According to r2SCAN+rVV10, MnCrNbO₆ (P312) has a largest atom-resolved magnetic moment of 2.49 Bohr magnetons, a net magnetization of 0.00 T and an energy gain of the FM state over the most stable alternative spin configuration of -7 meV per magnetic atom.
At the r2SCAN+rVV10 level, BaV3S6I2 (P321) (remark: the magnetic order is undecided) shows a largest atom-resolved magnetic moment of 0.91 Bohr magnetons, a net magnetization of 0.10 T and an energy gain of the FM state over the most stable alternative spin configuration of 0.0 meV per magnetic atom.
At the DFT-r2SCAN level, Mn2Rh4AlGe (P4/nmm) shows a largest atom-resolved magnetic moment of 3.84 Bohr magnetons, a net magnetization of 0.98 T, a magnitude of the spin polarization at the Fermi level of 54 % and an energy gain of the FM state over the most stable alternative spin configuration of 89 meV per magnetic atom.
According to r2SCAN+U, LiLaVO₄ (P4/nmm) has a largest atom-resolved magnetic moment of 0.70 Bohr magnetons, a net magnetization of 0.00 T and an energy gain of the FM state over the most stable alternative spin configuration of -63 meV per magnetic atom.
At the DFT-HSE06 level, chromium orthovanadate (CrVO₄) (I4₁md) shows a largest atom-resolved magnetic moment of 2.38 Bohr magnetons, a net magnetization of 0.60 T and an energy gain of the FM state over the most stable alternative spin configuration of 3 meV per magnetic atom. Experiment gives CrVO4 (Cmcm) an ordered moment of 2.1 μB (powder, for Cr, 4.2 K, low-resolution neutron diffraction).
According to r2SCAN+U, FeTiF₇ (Imma) has a largest atom-resolved magnetic moment of 4.09 Bohr magnetons, a net magnetization of 0.00 T and an energy gain of the FM state over the most stable alternative spin configuration of -46 meV per magnetic atom.
At the DFT-r2SCAN level, NaLaEuF₆ (P3) (remark: the magnetic order is undecided) shows a largest atom-resolved magnetic moment of 6.76 Bohr magnetons, a net magnetization of 0.64 T and an energy gain of the FM state over the most stable alternative spin configuration of 0.0 meV per magnetic atom.
According to r2SCAN+rVV10, KGaRu2O6 (C2/m) (remark: the magnetic order is undecided) has a largest atom-resolved magnetic moment of 0.60 Bohr magnetons, a net magnetization of 0.16 T, a magnitude of the spin polarization at the Fermi level of 100 % and an energy gain of the FM state over the most stable alternative spin configuration of 0.0 meV per magnetic atom.
At the DFT-r2SCAN level, Pa₄OsTe₃ (Im3̄m) shows a largest atom-resolved magnetic moment of 1.46 Bohr magnetons, a net magnetization of 0.49 T, a magnitude of the spin polarization at the Fermi level of 70 % and an energy gain of the FM state over the most stable alternative spin configuration of 59 meV per magnetic atom.
At the DFT-r2SCAN level, NaVSi₂O₆ (C2/c) shows a largest atom-resolved magnetic moment of 1.50 Bohr magnetons, a net magnetization of 0.00 T and an energy gain of the FM state over the most stable alternative spin configuration of -10 meV per magnetic atom.
At the r2SCAN+U level, orthorhombic perovskite sodium iron trifluoride shows a largest atom-resolved magnetic moment of 3.44 Bohr magnetons, a net magnetization of 0.00 T and an energy gain of the FM state over the most stable alternative spin configuration of -26 meV per magnetic atom. Experiment gives it an ordered moment of 4.25 μB (for Fe, at 2 K, by neutron diffraction, on a powder).
According to r2SCAN+U, Ra3Fe4MoO12 (C2) has a largest atom-resolved magnetic moment of 3.66 Bohr magnetons, a net magnetization of 0.00 T and an energy gain of the FM state over the most stable alternative spin configuration of -321 meV per magnetic atom.
According to DFT-r2SCAN, Li₃Co₂Si₂ (R3̄m) (remark: the magnetic order is undecided) has a largest atom-resolved magnetic moment of 0.20 Bohr magnetons, a net magnetization of 0.04 T, a magnitude of the spin polarization at the Fermi level of 35 % and an energy gain of the FM state over the most stable alternative spin configuration of 3.2 meV per magnetic atom.
At the DFT-r2SCAN level, Mn2Ni3Pt3 (R-3m) shows a largest atom-resolved magnetic moment of 3.82 Bohr magnetons, a net magnetization of 1.16 T, a magnitude of the spin polarization at the Fermi level of 20 % and an energy gain of the FM state over the most stable alternative spin configuration of 118 meV per magnetic atom.
At the r2SCAN+U level, CoB2O4 (C2/c) shows a largest atom-resolved magnetic moment of 2.62 Bohr magnetons, a net magnetization of 0.00 T and an energy gain of the FM state over the most stable alternative spin configuration of -6 meV per magnetic atom.
At the DFT-r2SCAN level, sodium copper trifluoride (NaCuF₃) (Ibam) shows a largest atom-resolved magnetic moment of 0.73 Bohr magnetons, a net magnetization of 0.00 T and an energy gain of the FM state over the most stable alternative spin configuration of -49 meV per magnetic atom.